First-principles data

According to AM05, LaCuN3 (R-3m) has a volume of 11.6 Å³/atom.

At the r²SCAN level, CoAg4Cu5 (P3m1, no. 156) shows a reflectance at 589 nm of 72.78 %, a refractive index at 589 nm of 1.227, an extinction coefficient at 589 nm of 3.616, a refractive index at 193 nm of 0.946 and an extinction coefficient at 193 nm of 1.497.

At the MS0 level, ZnV2O4 (I41/amd) shows a magnetic moment of 0.00 μB/atom.

In the lab, unstrained ZnS (hexagonal (C6v)) shows an electron mass of 0.28 m_e (single crystal). At the N12 level, 8H-ZnS (P63mc) (-1.2% biaxial strain in the (11-20) plane) shows an electron effective mass of 0.20 m_e.

According to rVV10, C4H4I2ZnN2 (C2/c) has an electron effective mass of 1.43 m_e.

At the SevenNet-l3i5+D3(BJ) (machine-learned potential) level, KAlZr2O6 (Pmmm, no. 47) shows a volume of 14.7 Å³/atom.

According to rev-vdW-DF2, CuGaAs2Se6 (P-31c, no. 163) has a formation energy of -0.06 eV/atom.

At the BLYP level, Pb3In2Zn2P4 (P-3m1, no. 164) (remark: doubtful: it includes the strain energy of another functional's geometry) shows a formation energy of -0.02 eV/atom.

Measurements on unstrained ZrRuSi (P-62m) find a volume of 15.78 Å³/atom (diffraction). According to GGA-PBEsol, ZrRuSi (P-62m, no. 189) (+1.5% [11-20] uniaxial strain) has a volume of 15.7 Å³/atom.

At the HSE level, In3Al2Sb2As3 (Imm2, no. 44) (biaxially strained by +3% in the (010) plane) shows a calculated smallest direct gap of 0.353 eV.

At the r²SCAN+D3(BJ)-ATM level, Sc2InS (R-3m, no. 166) (-1.5% [1-100] uniaxial strain) shows a volume of 20.5 Å³/atom.

According to LAK, Sr3Pb2O7 (I4/mmm, no. 139) has an electron effective mass of 0.31 m_e.

According to PET-MAD-S 1.6 (machine-learned potential), GeSiCSn (I212121, no. 24) (+1% [010] uniaxial strain) has an energy relative to the unstrained cell of 0.890 meV/atom and a uniaxial stress, positive in tension of 1.522 GPa.

At the r²SCAN level, Ba2CoKN (P4/mmm) shows a formation energy of 0.18 eV/atom.

According to GGA-PBEsol, HfZr7C4N (R3m, no. 160) has a bulk modulus of 167 GPa.

At the r²SCAN+D3(BJ) level, C8H8OSe2 (P-1, no. 2) (at 0.5 GPa) shows a volume of 10.4 Å³/atom.